Compound & Space group & System & Functional & Remark & Result & experimental value \\
\hline
monoclinic Au$_{2}$Ag$_{2}$Ga & C2/c, no. 15 & - & r²SCAN & - & volume 17.2 Å³/atom & - \\
tetragonal CaIn$_{2}$Po$_{4}$ & I422, no. 97 & - & r²SCAN & - & calculated smallest direct gap 0.802 eV & - \\
monoclinic BaSrTl$_{4}$Se$_{4}$ & P2/m, no. 10 & - & r²SCAN+rVV10 & - & density 6.980 g/cm³; mean distance to the nearest neighbour 3.071 Å; lattice constant a 7.772 Å; lattice constant b 4.480 Å; lattice constant c 9.636 Å; β of the conventional cell 105.6 ° & - \\
monoclinic SrPt$_{2}$Zn$_{3}$ & C2/m, no. 12 & - & PET-OMat-S (machine-learned potential) & without LO-TO splitting & highest zone-center phonon 214 cm-1 & - \\
triclinic Y$_{2}$Ag$_{2}$MgGa$_{2}$ & P1, no. 1 & Cm order & r²SCAN & - & density 6.324 g/cm³; mean distance to the nearest neighbour 2.806 Å & - \\
chalcopyrite silver aluminum disulfide & - & +3% shear strain between [110] and [001] & evGW0@r²SCAN & - & calculated smallest direct gap 3.413 eV & unstrained AgAlS2 (I-42d): band gap = 3.13 eV (single crystal, room-temperature gap) \\
orthorhombic Nb$_{2}$Mo$_{5}$Co & Pmmm, no. 47 & - & GGA-PBEsol & - & longitudinal speed of sound in a polycrystal 6.208 km/s; transverse speed of sound in a polycrystal 3.188 km/s; elastic Debye temperature 428.7 K & - \\
Sb4SeTe5 & Imm2 & - & MN12-L & - & density of states within about 0.2 eV of the Fermi level 0.636 states/eV per atom & - \\
monteponite (cadmium monoxide) & - & -1% biaxial strain in the (110) plane & GGA-PBEsol & - & volume 12.9 Å³/atom & unstrained CdO (Fm-3m): volume = 12.94 Å³/atom (diffraction) \\
monoclinic NbVO$_{5}$ & Cc, no. 9 & +2% uniaxial strain along [010] & GGA-PBEsol & - & calculated band gap 2.02 eV & - \\
orthorhombic carbon bisulfide (CS$_{2}$) & Pbcn, no. 60 & at 1.5 GPa & SCAN & doubtful: it includes the strain energy of another functional's geometry & enthalpy relative to the P42/mnm structure -9.67 meV/atom & - \\
trigonal TiCo$_{2}$Si$_{6}$ & P$\bar{3}$m1, no. 164 & - & TM & - & density of states within about 0.2 eV of the Fermi level 0.354 states/eV per atom & - \\
orthorhombic Li$_{3}$ClI$_{2}$ & Imm2, no. 44 & - & GGA-PBEsol & - & lattice constant a 4.309 Å; lattice constant b 13.00 Å; lattice constant c 5.954 Å; density 3.087 g/cm³; mean distance to the nearest neighbour 2.504 Å & - \\
trigonal CaZrSeO$_{6}$ & P312, no. 149 & - & r²SCAN & - & shear modulus (Hill average) 51.64 GPa; Young's modulus (Hill average) 133.9 GPa; elastic constant C11 251.4 GPa; elastic constant C12 130.7 GPa; elastic constant C13 54.66 GPa & - \\
orthorhombic MgHgZnSe$_{3}$ & Imm2, no. 44 & - & GGA-PBEsol & - & formation energy -0.69 eV/atom & - \\
monoclinic copper germanium sulphide (Cu$_{2}$GeS$_{3}$) & Cm, no. 8 & - & SOGGA11 & doubtful: it includes the strain energy of another functional's geometry & formation energy -0.08 eV/atom & Cu2GeS3 (Cc): formation enthalpy = -213.7 kJ/mol (298 K, EMF) \\
monoclinic Na$_{2}$HgSiSSe$_{3}$ & Cm, no. 8 & - & GGA-PBEsol & - & median energy of the optical transitions 4.708 eV & - \\
cubic FeZn$_{6}$ & Fm$\bar{3}$m, no. 225 & - & GGA-PBEsol & - & density of states within about 0.2 eV of the Fermi level 0.310 states/eV per atom; spin polarisation near the Fermi level 23.03 %; shear modulus (Hill average) 52.65 GPa; Young's modulus (Hill average) 136.1 GPa; elastic constant C11 150.4 GPa; elastic constant C12 88.45 GPa & - \\
C22H4F8O2 & P-1 & at 6 GPa & rVV10 & - & volume 8.8 Å³/atom & C22H4F8O2 (P-1) at ambient pressure: volume = 11.08 Å³/atom (296 K, diffraction) \\
Sr3Zn4Si2 & C2/m & at 6 GPa & OFR2 & - & density of states within about 0.2 eV of the Fermi level 0.399 states/eV per atom & - \\
Ba2PbTiO6 & Fm-3m & +3% biaxial strain in the (001) plane, other dimensions held & GGA-PBEsol & doubtful & static dielectric constant 208.3 & - \\
CaAuIn3 & I4mm & - & HSE & - & density of states within about 0.2 eV of the Fermi level 0.259 states/eV per atom & - \\
trigonal Sc$_{9}$In$_{2}$GaN$_{3}$ & P$\bar{3}$m1, no. 164 & on the lattice of Ti9In2GaN3 & r²SCAN & - & reflectance at 589 nm 45.33 %; refractive index at 589 nm 4.301; extinction coefficient at 589 nm 1.835; refractive index at 193 nm 2.058; extinction coefficient at 193 nm 1.519 & - \\
orthorhombic Mo$_{3}$Rh$_{4}$Co & Cmm2, no. 35 & - & MACE-MPA-0 (machine-learned potential) & - & shear modulus (Hill average) 101.7 GPa; Young's modulus (Hill average) 266.2 GPa; Poisson's ratio (Hill average) 0.308; longitudinal speed of sound in a polycrystal 5.794 km/s; transverse speed of sound in a polycrystal 3.049 km/s; elastic Debye temperature 417.4 K & - \\